With PBEsol, we obtain for Cs₂LiLaF₆ (Fm-3m) an ε(0) of 11.8. With r2SCAN+SOC, we obtain for a sheet of MoReS4 (+3% biaxial strain in its plane) a density of states within about 0.2 eV of the Fermi energy of 0.546 states/eV per atom. With RPBE, we obtain for La₂FeAlO₆ (P4/mmm) a total magnetic moment per atom of 0.30 μB per atom. With PET-MAD-S 1.6+D3(BJ) (machine-learned potential), we obtain for hexagonal GaN (biaxial ε∥ = +0.8%, (11-20) plane) an atomic volume of 11.4 Å3/atom. Experimentally, unstrained GaN (P63mc) has a volume of 11.52 Å³/atom (diffraction). With r2SCAN, we obtain for Zr₂NbCN₂ (Cm) (Cm-ordered, unlike-pair fraction 44%) (remark: doubtful: the average over energy may be far from the value at the Fermi level itself, and can even change the other way) a density of states within about 0.4 eV of the Fermi energy of 0.426 states/eV per atom. With PBEsol, we obtain for Au₃Ag₃Sn₂ (Pmm2) (under an applied pressure of 2.5 GPa) an atomic volume of 18.4 Å3/atom. With PBEsol, we obtain for anatase-type SnO₂ a min. optical phonon freq. at Γ (imag. as negative) of 141.7 cm-1. Calculations on Ge₄N₄OS (Cm) (+2% [010] uniaxial strain) with LDA yield a ΔE vs. the undeformed cell of 2.673 meV atom⁻¹ and a uniaxial stress (tension positive) of 3.224 GPa. With revTPSS, we obtain for Ru₂ZrN₃ (I4/mmm) a total magnetic moment per atom of 0.23 μB per atom. With PBE, we obtain for Pt₅HgP (P4/mmm) ((001)-plane biaxial strain: +3.6%, cell clamped out of plane) a calculated E_gap of 0.00 eV. Calculations on ScYLu2O6 (R32) (at 6 GPa) with PBEsol yield an a-axis lattice constant of 5.640 Å, a lattice constant c of 13.83 Å, a density ρ of 7.582 g/cc, a mean distance to the closest neighbouring atom of 2.062 Å, a shortest Lu–X distance (X in the first shell) of 2.119 Å and a distance from lutetium to the furthest atom in its first coordination sphere of 2.161 Å. With PET-OMat-S (machine-learned potential), we obtain for cubic CsMnF₃ (remark: not the ground state) a bulk elastic modulus of 57 GPa. Calculations on TiSiO₄ (P2) with optB88-vdW (remark: doubtful) yield a hole effective mass (harmonic mean over directions) of 2.748 mₑ. With PBEsol, we obtain for ZrTiN2 (P4/mmm) (remark: without LO-TO splitting) a highest optical phonon frequency at Γ of 582 cm-1. Calculations on alpha-BeCl₂ (Ibam) (biaxial ε∥ = +2.4%, (001) plane) with r2SCAN+D3(BJ) yield an electron band mass of 0.66 mₑ. Calculations on MnPS₃ (C2/m) (+0.75% [010] uniaxial strain) with r2SCAN+rVV10 yield an atomic volume of 20.4 Å3/atom. Calculations on GeBi₂Te₄ (I-4m2) with GFN1-xTB (tight binding) yield a min. optical phonon freq. at Γ (imag. as negative) of -187.6 cm-1. With PBE, we obtain for TiN (P63/mmc) (remark: doubtful) a Fermi velocity averaged over the Fermi surface of 3.673 10⁵ m/s. With r2SCAN, we obtain for a freestanding sheet of SnBi₂Te₄ a calculated E_gap of 0.98 eV. Calculations on SrBaDySbO6 (F-43m) with SevenNet-0 (machine-learned potential) yield an E_f of -2.71 eV per atom. With SCAN, we obtain for inverse Heusler Mn₂CoGe (+1% strain along [001], no Poisson relaxation) (remark: doubtful) a total magnetic moment per atom of 0.75 μB per atom. In experiments on unstrained Mn2CoGe (F-43m), the saturation moment per atom is 0.7475 μB (polycrystal, 5 K, SQUID). Calculations on NaLiTa2O6 (R32) (+4.5% uniaxial strain along [1-100]) with r2SCAN yield a calculated E_gap of 3.37 eV. With HSE06@PBE, we obtain for WMoS₂Se₂ (P3m1) (biaxial ε∥ = +1.2%, (0001) plane) a calculated E_gap of 1.08 eV. As measured, WMoS2Se2 (alloy, P63/mmc) has an optical gap of 1.74 eV (nanostructure, UV-Vis absorbance). With PET-MAD-S 1.6 (machine-learned potential), we obtain for TiMoN2 (C2/m) (-0.8% biaxial strain in the (100) plane) a ΔE vs. the undeformed cell of 2.165 meV atom⁻¹ and a direction-averaged in-plane stress σip (positive for tension) of -4.331 GPa.